{"compound": "Ti3MoCu4", "space_group": "R-3m", "method": "EAM (force field)", "elastic stiffness constant C44 [GPa]": 39.80, "Poisson's ratio (Hill)": 0.341, "polycrystalline longitudinal elastic wave velocity vl [km s⁻¹]": 5.212, "transverse wave speed cT in a polycrystalline solid [km s⁻¹]": 2.559, "ΘD (elastic) [K]": 350.4}
{"compound": "Pt2Ni3", "space_group": "I4/mmm", "method": "r²SCAN", "formation energy [eV/atom]": -0.09}
{"compound": "HoLa2O4Cl", "space_group": "P4/mmm", "method": "Hartree-Fock", "cell volume per atom [Å3/atom]": 20.0}
{"compound": "K2HgSiTe4", "space_group": "I-42m", "system": "uniaxial [001] strain of +1.5%", "method": "r²SCAN", "cell volume per atom [Å3/atom]": 34.1}
{"compound": "Li3AgI4", "space_group": "Pmm2", "method": "HSE06", "volumetric mass density [g/cc]": 3.926, "⟨dNN⟩ [Å]": 2.783}
{"compound": "cobalt (Co)", "space_group": "Pm-3n", "method": "PBEsol+SOC", "net spin moment [μ_B/atom]": 1.67, "lab value": "Co (P63/mmc): saturation moment per atom = 1.7 μB (bulk)"}
{"compound": "3R-molybdenum disulphide", "system": "applied [11-20]–[0001] shear of +2.25%", "method": "r²SCAN+rVV10", "ΔE vs. the undeformed cell [meV/atom]": 0.464, "shearing stress (τ) [GPa]": 0.355}
{"compound": "Ta7Co6 μ phase", "system": "uniaxial [0001] strain of +2%", "method": "EAM (force field)", "cell volume per atom [Å3/atom]": 14.7}
{"compound": "Sr3In2Ge4", "space_group": "C2/m", "method": "r²SCAN", "theoretical energy gap [eV]": 0.00}
{"compound": "NiAs-type ZrTe", "space_group": "P63/mmc", "method": "rMS-RPBEl", "remark": "doubtful", "mean carrier speed at the Fermi energy [10⁵ m/s]": 3.698}
{"compound": "Co6Fe3Al2In", "space_group": "Immm", "system": "uniaxial [100] strain of -0.75%", "method": "r²SCAN", "density of states N(E) averaged over approximately EF ± 0.4 eV [states/eV per atom]": 0.483, "spin polarization near EF [%]": -23.85, "maximum site-projected spin moment [Bohr magnetons]": 2.993, "ΔE vs. the undeformed cell [meV/atom]": 0.515, "uniaxial stress σ (positive in tension) [GPa]": -2.018}
{"compound": "InGaS2Se", "space_group": "Cmc21", "method": "rev-vdW-DF2", "average electron effective mass [m0]": 0.15}
{"compound": "Na5NpO6", "space_group": "C2/m", "system": "(100) biaxial strain, ε = +0.75%", "method": "r²SCAN", "lowest ω_opt(Γ) (< 0 if imaginary) [cm^-1]": 55.01, "mean clamped-ion dielectric constant": 3.198, "long-wavelength refractive index n∞ averaged over polarisation directions": 1.788}
{"compound": "wurtzite-stannite Cu2HgSiS4", "method": "PBEsol", "cell volume per atom [Å3/atom]": 18.8}
{"compound": "InGaAlSb3", "space_group": "P1", "system": "atomic ordering with P1 symmetry", "method": "r²SCAN", "remark": "doubtful: the cells may differ in a second way, such as a distortion that only some of them made, so their differences needn't come from the stated change", "density of states N(E) averaged over approximately EF ± 0.4 eV [states/eV per atom]": 0.429}
{"compound": "Cs2SiH6", "space_group": "Fm-3m", "system": "uniaxial [001] strain of +2%", "method": "GAM", "average electron effective mass [m0]": 0.45}
{"compound": "C6H4Br2O2S", "space_group": "Pc", "system": "(001) biaxial strain, ε = +1%", "method": "PET-MAD-S 1.6+D3(BJ) (machine-learned potential)", "cell volume per atom [Å3/atom]": 13.9}
{"compound": "C6H15N3O7", "space_group": "P21", "system": "at 1 GPa", "method": "HISS", "theoretical direct band gap [eV]": 6.267}
{"compound": "Sn4Se3Te", "system": "sheet", "method": "PBEsol", "remark": "doubtful", "average electron effective mass [m0]": 0.08}
{"compound": "UCo6Ge6", "space_group": "P6/mmm", "system": "+2.4% uniaxial strain along [11-20], other dimensions held", "method": "PBEsol", "⟨dNN⟩ [Å]": 2.448, "shortest Co–X distance (X in the first shell) [Å]": 2.424, "longest Co bond length in the first coordination shell [Å]": 2.678}
{"compound": "Nd2FeCoO6", "space_group": "P4/mmm", "system": "at 5 GPa", "method": "PBEsol", "relative volume variation [%]": -2.596}
{"compound": "NaHCl2", "space_group": "Pnnm", "system": "uniaxial [010] strain of +1.5%", "method": "vdW-DF-cx", "remark": "doubtful", "harmonic mean of the directional hole effective masses [m0]": 1.984}
{"compound": "ordered CuGa0.5Al0.5Se2", "space_group": "C2", "method": "PET-OMat-S (machine-learned potential)", "cell volume per atom [Å3/atom]": 22.4}
{"compound": "Cu3AsSe4", "space_group": "Pm", "method": "PBEsol", "formation energy [eV/atom]": -0.07, "lab value": "Cu3AsSe4 (I-42m): formation enthalpy = -150 kJ/mol, or -0.19 eV per atom (at 298 K, by electromotive force measurements)"}
{"compound": "MgAg2MoSe4", "space_group": "I-4", "method": "r²SCAN", "remark": "not the ground state", "harmonic mean of the directional hole effective masses [m0]": 1.233, "Voigt–Reuss–Hill shear modulus [GPa]": 11.76, "Young's modulus E in the Hill approximation [GPa]": 32.82, "elastic stiffness constant C11 [GPa]": 64.07, "elastic stiffness constant C12 [GPa]": 46.16, "elastic stiffness constant C13 [GPa]": 47.18}
{"compound": "KNa2Bi", "space_group": "Pmmn", "method": "HSE12s", "theoretical energy gap [eV]": 0.32}
{"compound": "NiFe3O6", "space_group": "Cmmm", "method": "AM05", "remark": "not the ground state", "density of states N(E) averaged over approximately EF ± 0.2 eV [states/eV per atom]": 1.054, "spin polarization near EF [%]": -74.03, "maximum site-projected spin moment [Bohr magnetons]": 2.349}
{"compound": "VTaNbN3", "space_group": "P3m1", "system": "at 12 GPa", "method": "PBEsol", "theoretical energy gap [eV]": 0.00}
{"compound": "Mg6WO8", "space_group": "Fm-3m", "method": "LDA (VWN)", "density of states N(E) averaged over approximately EF ± 0.4 eV [states/eV per atom]": 0.468}
{"compound": "CrCo2", "space_group": "Pnma", "method": "PBEsol", "cell volume per atom [Å3/atom]": 10.2}
{"compound": "La6GdSe8", "space_group": "Fm-3m", "method": "PET-OMat-S (machine-learned potential)", "cell volume per atom [Å3/atom]": 29.9}
{"compound": "Cs3Tl2GaO6", "space_group": "C2/m", "system": "(010) biaxial strain, ε = -0.75%", "method": "PBEsol", "harmonic mean of the directional hole effective masses [m0]": 1.398}